With HSE12+SOC, we obtain for BaSiO3 (R-3m) (+1.2% biaxial strain in the (11-20) plane) a computed direct band gap of 5.962 eV. With DFT-PBEsol, we obtain for BeZn4S5 (I-4m2) a computed direct band gap of 2.475 eV. In the lab, MgGa2Se4 (defect chalcopyrite-like, tetragonal, I-4) shows a band gap of 2.96 eV (powder, 300 K, UV-Vis-NIR diffuse reflectance). With TM, we obtain for MgGa2Se4 (P-42m) a computed direct band gap of 1.611 eV. As measured, unstrained SiO2 (P42/mnm) has an optical gap of 8.75 eV (single crystal, 290 K, optical absorption threshold). Calculations on SiO2 (C2221) (+3% uniaxial strain along [001]) with optB88-vdW yield a computed direct band gap of 5.498 eV. With hybrid DFT (HSE06), we obtain for HgCd2STe2 (Cm) a computed direct band gap of 0.904 eV. With r2SCAN0, we obtain for Al3NPAs (P3m1) (at 4 GPa) a computed direct band gap of 1.198 eV. Calculations on NaCl-type CaTe with PBEsol0 yield a computed direct band gap of 4.209 eV. Calculations on B4P3Sb (P3m1) with HSE12s yield a computed direct band gap of 1.937 eV. With hybrid DFT (HSE06), we obtain for MgCdTe2 (P-4m2) (P = 1.5 GPa) a computed direct band gap of 2.442 eV. With hybrid DFT (HSE06), we obtain for Sr2AgAs (Fm-3m) a computed direct band gap of 0.460 eV. With r2SCAN0, we obtain for HgZnSe2 (P3m1) a computed direct band gap of 1.421 eV. With DD-PBE0, we obtain for NbTe2Br2 (P-1) (in the unit cell of NbSe2Br2) a computed direct band gap of 0.832 eV. Calculations on SnGe2STe2 (P3m1) (at 2 GPa) with hybrid DFT (HSE06) yield a computed direct band gap of 0.705 eV. With WC, we obtain for ZrRhAs (F-43m) a computed direct band gap of 1.228 eV. With DFT (r2SCAN), we obtain for GeZr2TiO8 (Cmm2) (in the unit cell of HfZr2TiO8) a computed direct band gap of 2.493 eV. With evGW0@r2SCAN, we obtain for SrC2 (P42/mnm) a computed direct band gap of 5.113 eV. With HISS+SOC, we obtain for Na2CaCl4 (Cmmm) a computed direct band gap of 7.436 eV. With HISS, we obtain for Si2CSn (Fmm2) (+3% biaxial strain in the (010) plane, other dimensions held) a computed direct band gap of 0.577 eV, an E(ε) − E(0) of 28.06 meV atom⁻¹ and an average in-plane stress (σ_xx + σ_yy)/2 (tensile > 0) of 7.644 GPa. With GW (G0W0 from HSE06), we obtain for Al5PAs4 (I-4) a computed direct band gap of 2.755 eV. Calculations on BeHgS2 (Cm) with M06-2X yield a computed direct band gap of 4.617 eV. When LaGaO3 (Pnma) is measured, the band gap is 4.4 eV. With hybrid DFT (HSE06), we obtain for rhombohedral perovskite LaGaO3 a computed direct band gap of 5.614 eV. With DD-PBE0, we obtain for SnGeO4 (P2/c) a computed direct band gap of 4.152 eV. With DFT (r2SCAN), we obtain for H2CdO2 (Cm) (+3% biaxial strain in the (001) plane) a computed direct band gap of 2.384 eV. With hybrid DFT (HSE06), we obtain for zinc-blende BeS (F-43m) (-1.5% (111) biaxial strain) a computed direct band gap of 6.606 eV.